Calculated properties

r²SCAN+SOC run on Pb2SiGe3 in Cm finished: calculated band gap = 0.00 eV
DFT (PBEsol) run on La2Sc3P4As in Imm2, #44, biaxially strained by +1.6% in the (010) plane finished: lowest optical phonon at the zone centre (negative if imaginary) = 61.10 cm⁻¹
DFT (PBEsol) run on Ni2As in Fm-3m (remark: without LO-TO splitting) finished: highest zone-center phonon = 270 cm-1
r²SCAN+D3(BJ) run on HfGeO4 in I4_1/amd, #141 finished: volume = 11.5 Å³/atom [measured: HfGeO4 (I41/a): volume 10.34 Å³/atom (diffraction)]
DFT (PBEsol) run on MgMnCo2 in P4/mmm, #123, biaxially strained by -1.5% in the (001) plane finished: density of states within about 0.2 eV of the Fermi level = 0.740 states/eV per atom, mean Fermi velocity = 2.149 10⁵ m/s, spin polarisation near the Fermi level = 67.94 %, largest spin moment on one atom = 1.928 μB, energy relative to the unstrained cell = 3.833 meV/atom, mean in-plane stress, positive in tension = -3.445 GPa
PET-OMAD-S (machine-learned potential) run on Mg3Zn2O5 in R-3m, -0.8% biaxial strain in the (0001) plane finished: energy relative to the unstrained cell = 1.501 meV/atom, mean in-plane stress, positive in tension = -3.187 GPa
r²SCAN+D3(BJ) run on LaYCu2Se4 in P-3m1, #164 finished: hole mass (harmonic mean over directions) = 0.619 m_e
r²SCAN+D3(BJ) run on Sn4S7Te in Pm, #6 finished: density = 4.698 g/cm³, mean distance to the nearest neighbour = 2.599 Å, lattice constant a = 6.423 Å, lattice constant b = 3.723 Å, lattice constant c = 12.22 Å, β of the conventional cell = 90.02 °
MACE-MPA-0 (machine-learned potential) run on Sc3Pd2Pt in P4/mmm, #123 finished: lowest optical phonon at the zone centre (negative if imaginary) = 62.98 cm⁻¹
r2SCAN meta-GGA run on Ga2In2N3As in Cm, #8 finished: density = 6.312 g/cm³, mean distance to the nearest neighbour = 2.095 Å, lattice constant a = 13.18 Å, lattice constant b = 3.452 Å, lattice constant c = 6.307 Å, β of the conventional cell = 116.9 °
Hartree-Fock+SOC run on BeCd3Te4 in P-43m, #215 finished: calculated band gap = 6.92 eV
HSE06 hybrid DFT run on NaAgHgSiTe4 in I-4 finished: formation energy = -0.38 eV/atom
DFT (PBEsol) run on Cd6Te5Se in P31m, #157 finished: highest zone-centre vibration of the computed cell = 175.4 cm⁻¹
SOGGA run on EuMn2Bi2 in P-3m1, #164 (remark: not the ground state) finished: calculated band gap = 0.00 eV
DFT (PBEsol) run on Al2SSe2 in Cm, #8 finished: calculated smallest direct gap = 1.213 eV
r2SCAN meta-GGA run on Zr4GaO2S in P-6m2, #187 finished: density of states within about 0.2 eV of the Fermi level = 0.502 states/eV per atom
DFT (PBEsol) run on Si2GeSn in P-4m2, #115 (remark: doubtful: the gap is so narrow that the bands may be crossed or inverted) finished: calculated smallest direct gap = 0.170 eV
rSCAN run on Co4N in Pm-3m, #221, uniaxial strain ε = +1% along [111] finished: density of states within about 0.2 eV of the Fermi level = 0.921 states/eV per atom, spin polarisation near the Fermi level = -78.31 %, largest spin moment on one atom = 2.078 μB [measured: Co4N (Pm-3m): ordered moment 1.75 μB (film, for Co, 17 K, polarised neutron reflectivity at 0.5 T)]
DFT (PBEsol) run on ZnAlSbTe in R3m, #160, uniaxial strain ε = -2% along [1-100] finished: volume = 28.3 Å³/atom
HSE06 hybrid DFT run on Y4ZrCu in P4/mmm, on the lattice of Sc4ZrCu finished: calculated band gap = 0.00 eV
DFT (PBEsol) run on MgPb2SnTe4 in P2/m, #10 (remark: doubtful: the gap is so narrow that the bands may be crossed or inverted) finished: calculated band gap = 0.02 eV
sX-LDA run on ZrAgGa2 in P4/mmm, #123 finished: density of states within about 0.2 eV of the Fermi level = 0.291 states/eV per atom, mean Fermi velocity = 7.437 10⁵ m/s
HSE03+SOC run on LuNi2Si2 in I4/mmm, #139, under uniaxial strain of +2% in the [100] direction, other dimensions fixed finished: density of states within about 0.2 eV of the Fermi level = 0.430 states/eV per atom, energy relative to the unstrained cell = 4.193 meV/atom, uniaxial stress, positive in tension = 4.636 GPa
MACE-MPA-0 (machine-learned potential) run on MgBe2HgTe4 in P-42m, #111 finished: elastic Debye temperature = 213.5 K
r²SCAN-L run on AgCNS in Cm, #8 finished: volume = 23.0 Å³/atom [measured: AgCNS (C2/c): volume 17.71 Å³/atom (diffraction)]
HSEsol run on CaRhNiSi2 in I-4m2, #119, uniaxial strain ε = +1.2% along [110] finished: calculated band gap = 0.00 eV
rVV10 run on VReS3Se in P3m1, #156 finished: bulk modulus = 51 GPa
PET-MAD-S 1.6 (machine-learned potential) run on MgScTi in P3m1, on the lattice of MgScZr finished: lowest optical phonon at the zone centre (negative if imaginary) = 88.45 cm⁻¹
HISS run on BaSc2O2 in I4/mmm finished: lowest optical phonon at the zone centre (negative if imaginary) = 48.89 cm⁻¹
r2SCAN meta-GGA run on AlInS2Se in Cc finished: mean distance from In to its 4 nearest neighbours = 2.526 Å, mean distance from Al to its 4 nearest neighbours = 2.307 Å
HSE06 hybrid DFT run on KLi2F3 in Immm, #71 finished: bulk modulus = 51 GPa
DFT (PBEsol) run on In4Te3N in Pm-3m (remark: doubtful: the cell and its end members may not have kept one structure) finished: energy of mixing from InTe and InN in the Fm-3m structure = 479.9 meV/atom